* cubic potassium hexabromotellurate(IV): DFT-PBEsol computed smallest direct gap 2.100 eV
* alpha-perfluoromethane (C2/c, no. 15), 1 GPa: LMBJ computed smallest direct gap 16.56 eV
* beta-dimagnesium diphosphate (C2/m, no. 12): LC-ωPBE computed smallest direct gap 13.61 eV, median energy of the optical transitions 21.45 eV
* GaAlPAs (Pmm2, no. 25), (100)-plane biaxial strain: +1.5%: DD-RSH-CAM computed smallest direct gap 2.062 eV
* Sc2In2AlN5 (R3m, no. 160): TASK computed smallest direct gap 2.434 eV
* BaSr3SeTe3 (Amm2, no. 38): GLLB-SC computed smallest direct gap 3.484 eV
* NaLi2YP2 (P-3m1, no. 164): DFT (r2SCAN) computed smallest direct gap 1.776 eV
* C10H6Se2 (P-1, no. 2), (001)-plane biaxial strain: -1%: HSEsol computed smallest direct gap 3.138 eV
* monoclinic germanium monoarsenide (C2/m, no. 12): SCAN computed smallest direct gap 0.526 eV [observed: band gap = 0.8 eV (monoclinic layered, single crystal, 77 K, scanning tunnelling spectroscopy)]
* In3BN4 (R-3m, no. 166), 6 GPa: hybrid DFT (HSE06) computed smallest direct gap 1.639 eV
* BePbN2 (I-42d): GLLB-SC computed smallest direct gap 0.871 eV
* Au2CdSiSe4 (I-42m, no. 121): M05 computed smallest direct gap 1.540 eV